First-principles data

Crystal; Space group; measured; Method; Result
Hf7TaC8; Fm-3m; -; r2SCAN; "shear modulus 207 GPa; Young's modulus E 490 GPa"
Cu2GaAlS4; I-4; -; r2SCAN+rVV10; "density 4.00 g/cm3; energy above the convex hull of competing phases 1 meV per atom; atomisation energy per atom 4.26 eV/atom"
CoAl2O4 spinel; -; CoAl2O4 (Fd-3m): band gap 3.9 eV (powder, nanostructure, diffuse reflectance); HSE06; computed minimum direct band gap 5.19 eV
(110)-oriented Zr3Ge surface; P42/n; -; r2SCAN+rVV10; surface energy per unit area 1.93 J m⁻²